Computed values

According to DFT-HSE06, orthorhombic SrYCuTe3 (Cmcm, orthorhombic) has an electronic permittivity of 7.75, a refractive index of 2.78, a birefringence of 0.141, a reflectance below the gap of 0.222 and an electronic polarisability of 29.1 Å³ per formula unit.
At the DFT-HSE06 level, tetragonal ZnMnWO6 (P4_2nm, tetragonal) shows an electronic permittivity of 6.43, a refractive index of 2.54, a birefringence of 0.100, a reflectance below the gap of 0.189 and an electronic polarisability of 14.4 Å³ per formula unit.
In experiments on K3PO4 (Pnma), the refractive index is 1.5. According to DFT-HSE06, K3PO4 (Pnma) has an electronic permittivity of 2.27, a refractive index of 1.51, a birefringence of 0.003, a reflectance below the gap of 0.041 and an electronic polarisability of 9.50 Å³ per formula unit.
As measured, WO3 (P21/c) has an electronic permittivity of 5 (300 K), a refractive index of 2.3 and a size of the birefringence of 0.42 (single crystal, 298 K, maximum birefringence, modified Chaulnes method). At the DFT-HSE06 level, orthorhombic tungstic oxide (P2_12_12_1, orthorhombic) shows an electronic permittivity of 4.92, a refractive index of 2.22, a birefringence of 0.252, a reflectance below the gap of 0.143 and an electronic polarisability of 7.19 Å³ per formula unit.
At the DFT-r2SCAN level, monoclinic LiGeTaO5 (P2_1/c, monoclinic) shows an electronic permittivity of 3.65, an ionic permittivity of 14.3, a refractive index of 1.91, a birefringence of 0.108, a reflectance below the gap of 0.098 and an electronic polarisability of 11.2 Å³ per formula unit.
At the DFT-HSE06 level, tetragonal SrB2C2 (I4/mcm, tetragonal) shows an electronic permittivity of 10.2, a refractive index of 3.20, a birefringence of 0.983, a reflectance below the gap of 0.274 and an electronic polarisability of 10.7 Å³ per formula unit.
At the r2SCAN+U and HSE06 level, tetragonal Ba2ZrMoO6 (I4/mmm, tetragonal) shows an electronic permittivity of 5.10, an ionic permittivity of 27.7, a refractive index of 2.26, a birefringence of 0.007, a reflectance below the gap of 0.149 and an electronic polarisability of 19.6 Å³ per formula unit.
According to DFT-r2SCAN, orthorhombic tantalum(V) nitride has an electronic permittivity of 9.44, an ionic permittivity of 33.2, a refractive index of 3.07, a birefringence of 0.088, a reflectance below the gap of 0.259 and an electronic polarisability of 18.0 Å³ per formula unit.
As measured, YMnO3 (hexagonal, P63cm) has a refractive index of 4 (far infrared, 15 to 50 cm-1, far-infrared transmission). According to DFT-HSE06, orthorhombic YMnO3 (Pnma) has an electronic permittivity of 4.92, a refractive index of 2.22, a birefringence of 0.085, a reflectance below the gap of 0.143 and an electronic polarisability of 7.69 Å³ per formula unit.
In the lab, Fe2(SO4)3 (R-3) shows a refractive index of 1.775 (powder, at 589 nm). At the DFT-HSE06 level, rhombohedral ferric sulphate shows an electronic permittivity of 3.07, a refractive index of 1.75, a birefringence of 0.004, a reflectance below the gap of 0.075 and an electronic polarisability of 21.5 Å³ per formula unit.
According to DFT-r2SCAN, half-Heusler NbRhSn has an electronic permittivity of 21.8, an ionic permittivity of 9.69, a refractive index of 4.67, a birefringence of 0.000, a reflectance below the gap of 0.419 and an electronic polarisability of 12.2 Å³ per formula unit.
At the r2SCAN and r2SCAN+rVV10 level, cubic Cs3SbS3 (P2_13, cubic) shows an electronic permittivity of 3.58, an ionic permittivity of 4.88, a refractive index of 1.89, a birefringence of 0.000, a reflectance below the gap of 0.095 and an electronic polarisability of 29.4 Å³ per formula unit.
At the DFT-r2SCAN level, orthorhombic Bi2ZrO5 (Pnma, orthorhombic) (remark: has imaginary modes) shows an electronic permittivity of 6.70, a refractive index of 2.59, a birefringence of 0.181, a reflectance below the gap of 0.196, an electronic polarisability of 16.7 Å³ per formula unit and a highest polar longitudinal frequency of 636 cm-1.
According to DFT-HSE06, tetragonal Ag4HfTe4 (I-42m, tetragonal) has an electronic permittivity of 7.26, a refractive index of 2.69, a birefringence of 0.004, a reflectance below the gap of 0.210 and an electronic polarisability of 43.0 Å³ per formula unit.
At the DFT-HSE06 level, tetragonal ZnFe2F6 (P4_2/mnm, tetragonal) shows an electronic permittivity of 2.36, a refractive index of 1.54, a birefringence of 0.017, a reflectance below the gap of 0.045 and an electronic polarisability of 8.03 Å³ per formula unit.
In the lab, PbF2 (Pnma) shows a refractive index of 1.847 (at 589 nm, 9-coordinate polymorph). In the lab, PbF2 (phase not stated) shows an electronic permittivity of 3.08. At the DFT-HSE06 level, cotunnite-type lead difluoride shows an electronic permittivity of 3.28, a refractive index of 1.81, a birefringence of 0.031, a reflectance below the gap of 0.083 and an electronic polarisability of 4.94 Å³ per formula unit.
According to DFT-HSE06, monoclinic LaIrF7 (P2_1/c, monoclinic) has an electronic permittivity of 2.44, a refractive index of 1.56, a birefringence of 0.014, a reflectance below the gap of 0.048 and an electronic polarisability of 11.1 Å³ per formula unit.
Measurements on SiC (P63mc) find an electronic permittivity of 6.56 (4-layer polytype, in the basal plane, long-wavelength limit of Cauchy fit to measured indices) and a refractive index of 2.64 (4H, at 600 nm). Measurements on SiC (4-layer polytype, P63mc) find a size of the birefringence of 0.0543 (doped, at 584 nm, interference fringes in a prism). According to DFT-HSE06, 4H-silicon carbide has an electronic permittivity of 6.47, a refractive index of 2.54, a birefringence of 0.044, a reflectance below the gap of 0.190 and an electronic polarisability of 3.18 Å³ per formula unit.
According to DFT-HSE06, Na3Co(CO3)(PO4) (P21) has an electronic permittivity of 2.49, a refractive index of 1.58, a birefringence of 0.061, a reflectance below the gap of 0.050 and an electronic polarisability of 11.9 Å³ per formula unit.
According to r2SCAN and r2SCAN+rVV10, Hg(ClO3)(OH) (Pbcm) has an electronic permittivity of 3.10, an ionic permittivity of 4.53, a refractive index of 1.76, a birefringence of 0.194, a reflectance below the gap of 0.076 and an electronic polarisability of 9.22 Å³ per formula unit.
According to DFT-r2SCAN, tetragonal BiOSe (I4/mmm, tetragonal) has an electronic permittivity of 11.2, an ionic permittivity of 77.1, a refractive index of 3.35, a birefringence of 0.410, a reflectance below the gap of 0.292 and an electronic polarisability of 11.4 Å³ per formula unit.
According to DFT-r2SCAN, triclinic LaCuW2O8 (P-1, triclinic) has an electronic permittivity of 4.90, an ionic permittivity of 10.0, a refractive index of 2.21, a birefringence of 0.277, a reflectance below the gap of 0.143 and an electronic polarisability of 22.0 Å³ per formula unit.
Experiment gives BaCl2 (α, Pnma) a refractive index of 1.736. At the r2SCAN and r2SCAN+rVV10 level, hexagonal barium chloride shows an electronic permittivity of 3.12, an ionic permittivity of 6.50, a refractive index of 1.77, a birefringence of 0.022, a reflectance below the gap of 0.077 and an electronic polarisability of 8.54 Å³ per formula unit.
At the DFT-r2SCAN level, monoclinic K2Al2O3F2 (C2/m, monoclinic) shows an electronic permittivity of 2.20, an ionic permittivity of 5.51, a refractive index of 1.48, a birefringence of 0.009, a reflectance below the gap of 0.038 and an electronic polarisability of 9.53 Å³ per formula unit.